formula & symmetry & case & method & remark & result & experiment \\
\hline
Au₂HgSiSeTe₃ & P1, triclinic & - & GGA-PBEsol & - & V/N 28.7 A^3/atom & - \\
MnFePtNi & P4mm, tetragonal & at a pressure of 12 GPa & rSCAN & not the ground state; doubtful: the cell's symmetry or starting geometry may have kept it from a lower structure & near-Fermi-level density of states (DOS, window half-width ≈ 0.2 eV) 0.593 states/eV per atom; mean Fermi speed 3.956 10⁵ m/s; spin polarisation near the Fermi level -51.73 %; largest local magnetic moment (spin contribution) 3.504 μ_B & - \\
RbMgIrCl₆ & P312, trigonal & - & GGA-PBEsol & - & C33 24.24 GPa; C44 7.27 GPa; median optical transition energy E_med 8.684 eV; VRH Poisson's ratio 0.306; longitudinal sound velocity v_l (polycrystalline) 3.074 km/s; S-wave velocity of the polycrystalline material 1.625 km/s & - \\
TiGeSi₂O₈ & Pm, monoclinic & - & DD-r2SCANH & - & theoretical min. direct gap 3.709 eV & - \\
MnPd₄Pt & C2/m, monoclinic & +3% (001) biaxial strain & r²SCAN & - & near-Fermi-level density of states (DOS, window half-width ≈ 0.4 eV) 0.986 states/eV per atom; largest local magnetic moment (spin contribution) 4.172 μ_B & - \\
NbCo₂Sb & Fm3̄m, cubic & - & MACE-MPA-0 (machine-learned potential) & - & lowest zone-center optical phonon frequency (negative if imaginary) -78.15 cm^-1 & - \\
ZrPd₄Au₄ & I4/mmm, tetragonal & - & EAM (force field) & - & V/N 16.9 A^3/atom & - \\
Rh & R3̄m, rhombohedral & at a pressure of 3 GPa & GFN1-xTB (tight binding) & - & V/N 14.1 A^3/atom & Rh (Fm-3m) at ambient pressure: volume 13.75 Å³/atom (diffraction) \\
WSBr4 & P-1 & at 2 GPa & PET-OMAD-S+D3(BJ) (machine-learned potential) & - & V/N 23.8 A^3/atom & WSBr4 (P21/c) at ambient pressure: volume 29.21 Å³/atom (diffraction) \\
AgSnTlS₃ & Cmcm, orthorhombic & (001) in-plane biaxial strain of +1.6%, no out-of-plane cell relaxation & r²SCAN & - & median optical transition energy E_med 3.629 eV; E_strain 2.512 meV per atom; mean in-plane normal stress in the tension-positive convention 1.103 GPa & - \\
CuAgCdSnSe₂Te₂ & P1, triclinic & - & HSE & - & theoretical band gap 0.60 eV & - \\
CaC₂ & I4/mmm, tetragonal & +3% (001) biaxial strain & B3LYP & - & theoretical band gap 3.38 eV & - \\